orthorhombic Ge6Y5 (Cmmm) | r²SCAN | cell length a 3.979 Å | b 29.06 Å | lattice parameter c 4.252 Å
triclinic Al2AsGaN2 (P1), iron-for-gallium substitution (site 1 of 2), 1 in every 8 substituted | r²SCAN | cell length a 3.355 Å | b 5.567 Å | lattice parameter c 9.275 Å | ⟨dNN⟩ (dopant site, 4-fold coordination) 2.281 Å | ΔV_atom/V_atom -0.282 %
orthorhombic Ag3AsS4 (Pmn2_1) | r²SCAN | cell length a 7.826 Å | b 6.977 Å | lattice parameter c 6.626 Å; vs experimental value: a = 7.801, b = 6.973, c = 6.567 Å (diffraction, on the paper's own axes)
hexagonal CaNi2Zn3 (P6/mmm), tin-for-zinc substitution (site 1 of 2), 5.56% Sn substitution | r²SCAN | cell length a 8.973 Å | lattice parameter c 4.040 Å | ⟨dNN⟩ (dopant site, 8-fold coordination) 2.692 Å | ΔV_atom/V_atom 1.584 %
rhombohedral ordered Cd0.5Zn0.5Te (R3m) | r²SCAN | cell length a 4.470 Å | lattice parameter c 22.07 Å
orthorhombic O5Ta2 (Cmmm), ruthenium-for-tantalum substitution, 1 in every 8 substituted | HSE06 | cell length a 3.840 Å | b 12.91 Å | lattice parameter c 3.833 Å | ⟨dNN⟩ (dopant site, 6-fold coordination) 1.935 Å | ΔV_atom/V_atom -1.139 %
hexagonal InZr2 (P6_3/mmc) | r²SCAN | cell length a 5.061 Å | lattice parameter c 6.050 Å | density 7.356 g/cc | mean nearest-neighbour distance 2.956 Å | separation of the closest pair of atoms 2.922 Å
rhombohedral AlAs5B2Ga2 (R3m) | r²SCAN | cell length a 3.765 Å | lattice parameter c 46.64 Å
KAgCdS2 (P2/c) | r²SCAN | cell length a 7.143 Å | b 5.520 Å | lattice parameter c 6.936 Å
SrNiGe2 (P2/m) | r²SCAN | cell length a 4.146 Å | b 4.442 Å | lattice parameter c 8.872 Å
orthorhombic CaCl3In (Cmcm), zinc-for-indium substitution, 1 in every 6 substituted | r²SCAN+rVV10 | cell length a 4.028 Å | b 13.23 Å | lattice parameter c 10.32 Å | ΔV_atom/V_atom -0.375 %
thortveitite-type In2O7Si2, niobium-for-indium substitution, 1 in every 6 substituted | r²SCAN | cell length a 6.660 Å | b 8.704 Å | lattice parameter c 4.676 Å | ⟨dNN⟩ (dopant site, 6-fold coordination) 2.149 Å | ΔV_atom/V_atom -0.059 %
BaCdTiSe4 (P21/m) | PBEsol | cell length a 6.271 Å | b 7.275 Å | lattice parameter c 8.748 Å | density 5.284 g/cc | mean nearest-neighbour distance 2.534 Å | interaxial angle β in the conventional cell 104.9 degrees
Mg14InBi (P-6m2), Ca substituting for Mg (next to 1 Bi, 1 In and 10 Mg), 1 in 42 | r²SCAN | cell length a 6.452 Å | lattice parameter c 10.30 Å | ⟨dNN⟩ (dopant site, 12-fold coordination) 3.283 Å | ΔV_atom/V_atom 1.340 %
CeRu2P2 (I4/mmm) | PBEsol | cell length a 4.023 Å | lattice parameter c 9.642 Å; vs experimental value: a = 4.042, c = 10.134 Å
Ag2Pt, (10-11) surface slab, roughly 11 Å in thickness, corresponding to a {511} face of the cubic parent | PBEsol | cell length a 2.795 Å | b 14.88 Å | mean nearest-neighbour distance 2.740 Å | thickness between the outermost atoms 10.75 Å
Hf2Sn2S5Se3 (P3m1), Al substituting for Sn (next to 3 S and 3 Se), 1 in 6 | r²SCAN+D3(BJ) | cell length a 3.660 Å | lattice parameter c 24.22 Å | ⟨dNN⟩ (dopant site, 6-fold coordination) 2.523 Å | ΔV_atom/V_atom -1.524 %
Fe2TiO5 (C2/c), Co substituting for Fe, 1 in 8 | HSE06 | cell length a 10.13 Å | b 5.008 Å | lattice parameter c 7.009 Å | ⟨dNN⟩ (dopant site, 6-fold coordination) 2.019 Å | ΔV_atom/V_atom -0.230 %
tetragonal ordered CuGa0.5Al0.5Te2 (I-4), tin-for-aluminum substitution, 1 in every 4 substituted | r²SCAN | cell length a 6.074 Å | lattice parameter c 12.12 Å | ⟨dNN⟩ (dopant site, 4-fold coordination) 2.903 Å | ΔV_atom/V_atom 2.099 %
orthorhombic GaHf2Zn3 (Pmm2) | r²SCAN | cell length a 3.156 Å | b 4.263 Å | lattice parameter c 7.371 Å
thoreaulite (O6SnTa2), silicon-for-tin substitution, 1 in every 4 substituted | HSE06 | cell length a 17.11 Å | b 4.848 Å | lattice parameter c 5.563 Å | ⟨dNN⟩ (dopant site, 4-fold coordination) 2.048 Å | ΔV_atom/V_atom -1.349 %
trigonal AlCo2Si2 (P-3m1), lithium-for-aluminum substitution, 11.1% Li substitution | r²SCAN | cell length a 3.888 Å | lattice parameter c 4.582 Å | ⟨dNN⟩ (dopant site, 6-fold coordination) 2.368 Å | ΔV_atom/V_atom -0.318 %
monoclinic Al4O7Zn (C2/c) | HSE06 | cell length a 12.64 Å | b 8.952 Å | lattice parameter c 5.126 Å
Y3MnAu5 (R-3), Ga substituting for Au (8-fold site), 1 in 20 | PBEsol | cell length a 8.417 Å | lattice parameter c 17.91 Å | ⟨dNN⟩ (dopant site, 2-fold coordination) 2.740 Å | ΔV_atom/V_atom 0.015 %
rhombohedral Mg5Y (R32) | r²SCAN | cell length a 5.597 Å | lattice parameter c 16.52 Å
LaIrSb (P31m) | r²SCAN | cell length a 7.543 Å | lattice parameter c 4.234 Å
tetragonal SSiZr (P4/nmm), zinc-for-silicon substitution, 1 in every 8 substituted | r²SCAN | cell length a 3.547 Å | lattice parameter c 8.163 Å | ⟨dNN⟩ (dopant site, 8-fold coordination) 2.674 Å | ΔV_atom/V_atom 0.103 %
orthorhombic Cu5NiPt2 (Pbam) | r²SCAN | cell length a 5.216 Å | b 10.44 Å | lattice parameter c 3.636 Å
monoclinic As2SnTe4 (C2/m) | r²SCAN+rVV10 | cell length a 7.230 Å | b 4.165 Å | lattice parameter c 13.77 Å | density 6.335 g/cc | mean nearest-neighbour distance 2.928 Å | mean Sn–neighbor distance (6 nearest neighbors) 3.102 Å
Cd5Zn2Se7 (R3m) | r²SCAN | cell length a 4.232 Å | lattice parameter c 73.21 Å
monoclinic AlAs3In2 (C2), mercury-for-indium substitution (site 3 of 3), 25% Hg substitution | r²SCAN | cell length a 13.44 Å | b 5.988 Å | lattice parameter c 8.352 Å | ⟨dNN⟩ (dopant site, 4-fold coordination) 2.637 Å | ΔV_atom/V_atom -0.252 %
hexagonal AgAlO2 (P6_3/mmc) | r²SCAN | cell length a 2.880 Å | lattice parameter c 12.26 Å; vs experimental value: a = 2.896, c = 12.219 Å (2H, single crystal, X-ray diffraction)